Simulation summary

Ga2Mg3S6 [R3, rhombohedral] was studied in r2SCAN meta-GGA, where its bulk modulus equals 42 GPa. The (101) surface of W2Si [I4/mcm] was studied in r2SCAN+rVV10, where its work function equals 4.40 eV. lautite (CuAsS) [Pnma] was studied in r2SCAN+rVV10, where its plasma frequency along c equals 0.25 eV and its highest plasma frequency of any direction equals 0.47 eV. Within r2SCAN meta-GGA, AlSc3O6(110) [Cmc21, orthorhombic] is found to have an ionization energy of 6.29 eV. Within HSE06+D3, Bi4GeS7 [P-3m1, trigonal] is found to have a magnetic moment of 0.00 μB per atom. Within r2SCAN meta-GGA, LuFe2 [P63/mmc] is found to have a density of 10.06 g/cm³, an energy above competing phases of 20 meV/atom, a cohesive energy of 4.60 eV/atom and a states at Fermi level of 0.97 per eV per atom. TaKO3(100) [Pm-3m, cubic] was studied in r2SCAN meta-GGA, where its ionization energy equals 4.65 eV. TlKSiSe3 [C2/m, monoclinic] was studied in r2SCAN+rVV10, where its bulk modulus equals 20 GPa. Co6Mn5Si [Immm, orthorhombic] was studied in r2SCAN+DMFT at 600 K with a fixed double counting, where its daylight transmittance of a metal's 10 nm film by DMFT equals 17 %, its paramagnet's gap in DMFT's optics equals 0.0 eV, its weight of the conductivity under 0.5 eV by DMFT, as a share of the bands' equals 40 %, its absorption coefficient at 5000 nm by DMFT equals 24.2 per μm, its reflectance at 5000 nm by DMFT equals 81 % and its solar absorptance of a flat surface by DMFT equals 34.7 %. In2TeO6 [P42/mnm, tetragonal] was studied in Boltzmann equation in r2SCAN, where its share of the lattice thermal conductivity that is tunnelling between modes at 300 K by the Boltzmann equation in r2SCAN equals 1.98 %, its ratio of the lattice thermal conductivity in r2SCAN at 300 K in the best direction to that in the worst equals 1.06, its lattice thermal conductivity in r2SCAN at 300 K in the worst direction equals 19.31 W/(m K), its mean width of the phonons, as a share of their frequency, in r2SCAN at 300 K equals 1.1 % and its mean lattice thermal conductivity at 300 K by the Boltzmann equation in r2SCAN equals 19.71 W/(m K). Within HSE06 hybrid DFT, zinc-blende CaTe is found to have a magnetic moment of 0.00 μB per atom. Within r2SCAN meta-GGA, Ga2NiO4 [Imma, orthorhombic] is found to have a volume of 10.1 Å³ per atom. Within r2SCAN meta-GGA, Fe2HoB2(103) [I4/mmm, tetragonal] is found to have a surface energy of 2.07 J/m². Within anisotropic Eliashberg theory in r2SCAN, Sc5SiSe5 [Cm, monoclinic] (spin-orbit: if heavy) is found to have a superconducting temperature by anisotropic Eliashberg theory in r2SCAN, with any correction for spin-orbit coupling of 0.0 K. Within r2SCAN meta-GGA, GaZn2NaSe4 [I-42m, tetragonal] is found to have a density of 4.55 g/cm³, an energy above competing phases of 48 meV/atom and a cohesive energy of 3.01 eV/atom. Within phonons alone in r2SCAN, at 300 K, Zr8O2N3 [C2/m, monoclinic] is found to have a mean free path of electrons at 300 K in r2SCAN of 2.8 nm. CuMg2GaSe4 [I-42m] was studied in r2SCAN meta-GGA, where its lattice thermal conductivity along a at 300 K by the Boltzmann equation in r2SCAN equals 5.91 W/(m K), its lattice thermal conductivity along b at 300 K by the Boltzmann equation in r2SCAN equals 5.91 W/(m K), its lattice thermal conductivity along c at 300 K by the Boltzmann equation in r2SCAN equals 5.49 W/(m K), its free path beyond which half of the heat is carried at 300 K by the Boltzmann equation in r2SCAN equals 95.0 nm, its mean lattice thermal conductivity with one isotope of each element at 300 K by the Boltzmann equation in r2SCAN equals 5.88 W/(m K) and its share of the heat-carrying phonons' scattering that is by four-phonon collisions in r2SCAN at 300 K equals 16.7 %. Within the Hubbard-I limit (on PBEsol, with multiplets scaled to measurement), Ir3PrB2 [P6/mmm, hexagonal] is found to have a f ion's valence in the Hubbard-I limit of 3 and an energy to bring an electron from the filled bands into the f shell, in the Hubbard-I limit of 2.7 eV. Within Boltzmann equation in r2SCAN, GaAlN2 [P3m1] is found to have a share of the lattice thermal conductivity that is tunnelling between modes at 300 K by the Boltzmann equation in r2SCAN of 0.03 %, a ratio of the best direction's lattice thermal conductivity to the worst's at 300 K by the Boltzmann equation in r2SCAN of 1.60, a lattice thermal conductivity in its worst direction at 300 K by the Boltzmann equation in r2SCAN of 133.08 W/(m K), a mean width of the phonons, as a share of their frequency, at 300 K by the Boltzmann equation in r2SCAN of 0.31 % and a mean lattice thermal conductivity at 300 K by the Boltzmann equation in r2SCAN of 186.59 W/(m K). Sr3Ge2O7 [I4/mmm, tetragonal] was studied in DD-r2SCANH with spin-orbit coupling, where its theoretical band gap equals 4.52 eV. rhombohedral AgSbTe2 was studied in r2SCAN meta-GGA, where its formation energy equals -0.10 eV per atom. In the lab, AgSbTe2 (Fm-3m) shows a formation enthalpy of -44.5 kJ/mol (298 K, EMF). Within Eliashberg theory (on r2SCAN's linear response, with PBEsol's spin-orbit correction), HgSn3SbP [P21/m] is found to have a coherence length without defects in r2SCAN, with any correction for spin-orbit coupling of 137 nm, a product of λ and the phonons' mean square energy in r2SCAN, with any correction for spin-orbit coupling of 85 meV² and a logarithmic mean energy of the phonons that couple in r2SCAN, with any correction for spin-orbit coupling of 6.7 meV. Within perturbation theory (r2SCAN), ordered Cd0.2Zn0.8Te [I-4, tetragonal] (temperature: 600, bands: hse06, carriers: electrons, doping: 19) is found to have an electronic permittivity, as AMSET was given it of 7.8. SnPtLu [P-62m, hexagonal] was studied in r2SCAN meta-GGA, where its density equals 13.01 g/cm³, its energy above competing phases equals -137 meV/atom, its cohesive energy equals 5.55 eV/atom and its states at Fermi level equals 0.29 per eV per atom.